Calculated properties

| compound | space group | system | functional | remark | result | measured |
|---|---|---|---|---|---|---|
| Na<sub>6</sub>CrP<sub>4</sub> | No. 186 | - | DFT-PBE | - | magnetic moment 0.00 μB per atom | - |
| CuBiPCl | No. 31 | - | PW91 | - | bulk modulus B 28 GPa | - |
| CrB-type nickel monoboride | - | uniaxially strained by -0.75% along [001] | DFT-PBEsol | - | cell parameter a 2.905 Å; b 7.309 Å; c-axis lattice parameter 2.947 Å; density ρ 7.378 g/cm^3; average distance from each atom to its closest neighbor 1.931 Å; distance from boron to the closest atom in its first coordination shell 1.781 Å | NiB (oC8, Cmcm): a = 2.93 Å (on the paper's own axes); unstrained NiB (CrB type, Cmcm): density = 7.13 g/cm³ |
| Ruddlesden-Popper K<sub>3</sub>Mn<sub>2</sub>F<sub>7</sub> | - | - | PBE+U | - | maximum local spin moment 4.650 μB | - |
| LaYO3 | P-3m1 | -0.8% biaxial strain in the (0001) plane | r²SCAN+D3(BJ) | - | electron effective mass 1.06 m_0 | - |
| Ge<sub>2</sub>CO<sub>6</sub> | No. 5 | shear strain of +1.5% between the [010] and [100] directions | WC | - | hole effective mass m<sub>h</sub>* harmonically averaged over directions 3.711 m_0 | - |
| HfSSe | P3m1 | -2.4% biaxial strain in the (0001) plane | PBE+D3(BJ) | - | calculated band-gap energy 0.15 eV | - |
| ordered Sn<sub>0.5</sub>Ge<sub>0.5</sub>S<sub>0.5</sub>Se<sub>0.5</sub> | No. 26 | +2% equibiaxial strain in (001) | rev-vdW-DF2 | - | atomic volume 24.9 Å³ per atom | - |
| FeCo9 | P-6m2 | at 6 GPa | DFT-PBE | - | atomic volume 10.6 Å³ per atom | - |
| palladium | No. 225 | - | DFT-PBEsol | - | atomic volume 14.5 Å³ per atom | volume = 14.75 Å³/atom (diffraction) |
| FeCo3 | Pmmm | - | DFT (LDA) | - | magnetic moment 1.84 μB per atom | - |
| ordered Mg<sub>0.25</sub>Zn<sub>0.75</sub>O | No. 123 | - | DFT-PBEsol | - | density ρ 6.135 g/cm^3; average distance from each atom to its closest neighbor 2.120 Å; cell parameter a 3.010 Å; c-axis lattice parameter 8.498 Å; average nearest-neighbor distance at the 6-coordinate Mg site 2.123 Å | - |
| Mg<sub>2</sub>Cd<sub>2</sub>ZnHgTe<sub>6</sub> | No. 5 | -0.5% equibiaxial strain in (100) | DFT-r2SCAN | - | longest Cd bond length in the first coordination shell 2.835 Å; strain perpendicular to the (100) plane 0.647 % | - |
| vacancy-ordered double perovskite Cs2SnCl6 | Fm-3m | at 1 GPa | SCAN | - | atomic volume 29.4 Å³ per atom | Cs2SnCl6 (Fm-3m) at ambient pressure: volume = 30.97 Å³/atom (diffraction) |
| Li2TaNbO6 | P4/mmm | - | DFT-PBE | - | atomic volume 12.4 Å³ per atom | - |
| CdMnZnS<sub>3</sub> | No. 44 | -0.75% equibiaxial strain in (001) | DFT-PBEsol | - | electron effective mass 0.34 m_0 | - |
| Ag<sub>2</sub>LiCl<sub>2</sub>Br | No. 156 | +3% equibiaxial strain in (0001) | DFT-PBE | - | electron effective mass 0.31 m_0 | - |
| Na2FBr | P4/mmm | - | DFT (LDA) | - | calculated band-gap energy 4.53 eV | - |
| Mn<sub>2</sub>GaAl<sub>2</sub>Ge | No. 99 | - | DFT-PBE | - | calculated band-gap energy 0.00 eV | - |
| ZrSi<sub>5</sub>N<sub>8</sub> | No. 166 | - | DFT-PBEsol | doubtful: it includes the strain energy of another functional's geometry | ΔE<sub>f</sub> -1.02 eV atom⁻¹ | - |
| LiPt<sub>2</sub>InF<sub>8</sub> | No. 97 | - | DFT-PBE | - | electron effective mass 1.23 m_0 | - |
| ordered Cd<sub>0.5</sub>Hg<sub>0.5</sub>S<sub>0.5</sub>Te<sub>0.5</sub> | No. 25 | +1% equibiaxial strain in (001) | DFT-PBE | - | atomic volume 31.5 Å³ per atom | - |
| WReS<sub>2</sub>Se<sub>2</sub> | No. 187 | +2.25% equibiaxial strain in (0001) | rev-vdW-DF2 | - | atomic volume 19.3 Å³ per atom | - |
| YAl<sub>5</sub>N<sub>6</sub> | No. 156 | - | DFT (LDA) | doubtful: it includes the strain energy of another functional's geometry | ΔE<sub>f</sub> -1.61 eV atom⁻¹ | - |